DFT results

We ran DD-RSH-CAM on the neutral N vacancy (site 2 of 3) in WZrBaN4 [P21/m, No. 11] (supercell size: 28 atoms) and found that its calculated largest energy gap near the Fermi level is 1.072 eV, its calculated HOMO-LUMO gap is 1.034 eV, its total magnetic moment per cell is 1 μ_B and its maximum local spin moment is 0.126 μ_B.
When substitutional Y on the La site in orthorhombic perovskite GaLaO3 (site fraction 1/8) is calculated with GW (G0W0 from r²SCAN), the calculated largest energy gap near the Fermi level is 5.720 eV and the calculated HOMO-LUMO gap is 5.720 eV. Experiment gives undoped GaLaO3 (Pnma) a band gap of 4.4 eV.
When the (101) facet of Ga4V2Ca [I4/mmm, No. 139] (4.0 Å thin film) is calculated with PBEsol, the electron work function is 4.57 eV.
When substitutional Ag on the Ge site (site 2 of 2) in ScGe2BiSe5 [P3m1, No. 156] (site fraction 1/8) is calculated with HSE06, the electronic DOS in a window of about ±0.4 eV centered on the Fermi energy is 0.098 states/eV per atom.
When the (001) facet of NiTiSc [Pnma, No. 62] (3.7 Å thin film) is calculated with HSE06, the electron work function is 2.71 eV.
We ran WC on Co3Ni [P-6m2] and found that its electronic DOS in a window of about ±0.4 eV centered on the Fermi energy is 1.012 states/eV per atom, its electron spin polarization in an energy window around E_F is -57.23 % and its maximum local spin moment is 1.668 μ_B.
When TiHfSi [P-62m, No. 189] is calculated with PET-OMat-S (machine-learned potential), the min. optical phonon freq. at Γ (imag. as negative) is 107.2 1/cm.
When a neutral Sn antisite on the Se site (next to 2 Ge and 1 Sn) in a sheet of Ge6SnSe8 (30-atom cell, μ_i = μ_i(pure element)) is calculated with GAM (remark: doubtful: it includes the strain energy of another functional's geometry), the ΔE_f is 0.79 eV.
When Tl2LaAcTeSe3 [Pm, No. 6] is calculated with HSE06, the Debye temperature Θ_D from the average sound velocity is 163.2 K.
We ran r2SCAN on a neutral Al interstitial in AlIn4P4Sb [Imm2, No. 44] (supercell size: 30 atoms) and found that its displacement d_max of the most displaced host atom is 0.392 angstrom.
When substitutional Pb on the In site (site 3 of 4) in In9Y2La [P4/mmm, No. 123] (site fraction 1/18) is calculated with optPBE-vdW (remark: doubtful: it includes the strain energy of another functional's geometry), the energy of substitution is 0.20 eV.
When the (001) facet of SnY2Te4 [C2/m, No. 12] (13.5 Å thin film) is calculated with PBEsol, the calculated lowest direct bandgap is 0.726 eV.